Formula & Symmetry & System & measured & Method & Remark & Result \\
\hline
W2IrRh & P4/mmm & - & - & HSE06 hybrid DFT & - & atomic volume 14.6 Å³/atom \\
K2NiF4-type dicalcium silicate & - & under biaxial strain of +3% in the (100) plane & unstrained Ca2SiO4 (P21/c): volume = 12.38 Å³/atom (diffraction) & r2SCAN meta-GGA & - & atomic volume 11.1 Å³/atom \\
AuNiO2 & P63/mmc & - & - & r2SCAN meta-GGA & - & DOS within ~0.2 eV of EF 0.435 states/eV per atom; spin polarization P close to the Fermi level 74.83 %; maximum site-projected spin moment 1.146 μ_B \\
Li4Cl3Br & Pm-3m & - & - & r2SCAN meta-GGA & - & atomic volume 17.7 Å³/atom \\
Sc4SiGeS2 & I-4m2 & - & - & PET-OMat-S (machine-learned potential) & - & atomic volume 19.3 Å³/atom \\
Cu3Ni & Pmm2 & - & - & DFT (PBEsol) & - & formation enthalpy 0.02 eV per atom \\
Ga2TeS4 & C2/m & - & - & rVV10 & doubtful: the cell and its end members may not have kept one structure & enthalpy of mixing ΔH_mix from the C2/m end members Ga2Te5 and Ga2S5 -126.1 meV/atom \\
Mn3Mg2STe4 & R3m & - & - & r2SCANh & not the ground state & atomic volume 30.7 Å³/atom \\
CdHg4SeTe4 & R3m & under biaxial strain of +1.5% in the (11-20) plane & - & HSE06 hybrid DFT & - & calculated band-gap energy 0.00 eV \\
Pt4Si3Ge & R3m & - & - & HSE06 hybrid DFT & - & atomic volume 15.1 Å³/atom \\
Ga2SSe2 & Imm2 & - & - & DFT (PBEsol) & without LO-TO splitting & highest phonon wavenumber at q = 0 (without LO–TO splitting) 376 cm-1 \\
Cd2Hg4Se3S3 & P1 & - & - & evGW0@r2SCAN & - & calculated band-gap energy 0.40 eV \\
MgHgS2 & R-3m & - & - & r2SCAN meta-GGA & - & static dielectric constant ε0 8.1 \\
BaSrLu2Se6 & Cm & - & - & DFT (PBEsol) & - & atomic volume 29.9 Å³/atom \\
Ag3Ga & Pm-3m & -0.8% biaxial strain in the (111) plane & - & r2SCAN meta-GGA & without LO-TO splitting & highest phonon wavenumber at q = 0 (without LO–TO splitting) 168 cm-1 \\
CsLiZnO2 & I-4m2 & - & - & HSE06 hybrid DFT & - & calculated band-gap energy 4.15 eV \\
K2Li2SnSe4 & C2/m & - & - & PET-OMat-S (machine-learned potential) & - & atomic volume 25.7 Å³/atom \\
SrAs2O6 & C2/m & - & - & r2SCAN meta-GGA & - & calculated density 4.801 g cm⁻³; nearest-neighbor distance averaged over all atoms 1.849 angstrom; lattice parameter a 9.135 angstrom; b lattice parameter 3.802 angstrom; unit-cell parameter c 7.369 angstrom; conventional unit cell angle β 115.7 deg \\
In4PSb3 & P3m1 & - & - & TASK & - & calculated band-gap energy 0.00 eV \\
BaCa2P2 & P-3m1 & +3% [11-20] uniaxial strain & - & DFT (PBEsol) & - & atomic volume 30.1 Å³/atom \\
HfTiCN & Pmma & - & HfTiCN (alloy, Fm-3m): Poisson's ratio = 0.21 (sound velocity) & DFT (PBEsol) & - & DOS within ~0.2 eV of EF 0.412 states/eV per atom; Hill shear modulus 142.6 GPa; Hill-averaged Young's modulus 361.2 GPa; Voigt-Reuss-Hill Poisson ratio ν_VRH 0.267; longitudinal wave velocity of the polycrystalline aggregate 6.816 km/s; aggregate shear-wave velocity VS 3.846 km/s \\
LuYPd4Al2 & P-6m2 & - & - & PET-OMat-S (machine-learned potential) & without LO-TO splitting & highest phonon wavenumber at q = 0 (without LO–TO splitting) 281 cm-1 \\
Ra3CaO4 & Cmmm & - & - & PET-MAD-S 1.6+D3(BJ) (machine-learned potential) & - & bulk modulus 73 GPa \\
Pb4CdSnTe6 & P-3m1 & - & - & DFT (PBEsol) & - & direction-averaged hole mass mh (harmonic mean) 0.146 m₀; Hill shear modulus 21.09 GPa; Hill-averaged Young's modulus 55.03 GPa; elastic modulus C11 73.50 GPa; elastic modulus C12 30.58 GPa \\